crystal, symmetry, method, remark, volume per atom [Å^3/atom], lab value
Ga5AlN6, P31m, PET-OMat-S (machine-learned potential), -, 12, -
Ga8P5N3, I4/mmm, PBE, -, 15, -
CdMnCl4, C2/m, LDA, -, 22, -
NaTiAsCl, R3m, LDA, -, 19, -
Ru3Ga, I4/mmm, PBEsol, -, 13, -
In3Ga2As5, Cm, PBE, -, 27, -
Sc2InGa2N5, C2/m, SevenNet-l3i5 (machine-learned potential), -, 11, -
w-boron nitride, -, PBE, -, 6, BN (F-43m): volume = 5.91 Å³/atom (diffraction)
LuAu2In, Fm-3m, r²SCAN, -, 20, volume = 19.84 Å³/atom (diffraction)
ZrTiInN, P-6m2, SevenNet-0 (machine-learned potential), -, 16, -
CsHSeO4, P21/c, SevenNet-0 (machine-learned potential), -, 19, -
HfZr5N6O3, Cm, MACE-MPA-0+D3(BJ) (machine-learned potential), -, 12, -
FeNiB2, P21/m, PBEsol, -, 8, -
ZrTaS2Se2, Pm, r²SCAN+D3(BJ), -, 22, -
SrAl2Si2, P-3m1, PET-OMat-S (machine-learned potential), -, 23, -
TiSn3S4TeSe3, R3m, PBEsol, -, 25, -
Sn2SSe, Pmc2_1, rev-vdW-DF2, -, 26, -
Zr3Al, P63/mmc, PBEsol, -, 20, Zr3Al (Pm-3m): volume = 21.18 Å³/atom (diffraction)
SiSn, Pmma, PET-MAD-S 1.6 (machine-learned potential), -, 27, -
Cu2Al3, P-3m1, EAM (force field), -, 16, -
In2GaAlSb4, Cm, PBEsol, -, 32, -
Ti3AlO6, R3, PBEsol, -, 10, -
α-quartz GeO2, P3221, RPBE, -, 15, volume = 13.53 Å³/atom (diffraction)
Ta3Ti5Si8, Pmm2, PBE, -, 15, -
CoSn2, I4/mcm, r²SCAN+rVV10, -, 18, volume = 18.42 Å³/atom (diffraction)
GeSb2SeTe3, R3m, LDA, -, 28, -
Al2InGa3P6, Cm, r²SCAN, -, 21, -
Ga2ScAlO6, Cm, PBE, -, 11, -
SiO2 (silicon(IV) oxide), Pna2_1, rigid-ion Morse (force field), doubtful, 15, "SiO2 (P3221): volume = 12.56 Å³/atom (298 K, diffraction)"
wurtzite boron monophosphide, -, PET-OMat-S (machine-learned potential), -, 12, BP (F-43m): volume = 11.77 Å³/atom (diffraction)
SnGeSi2O8, P1, PBE, -, 20, -
chalcopyrite CuAlSe2, I-42d, PET-OMAD-S (machine-learned potential), -, 21, volume = 21.54 Å³/atom (diffraction)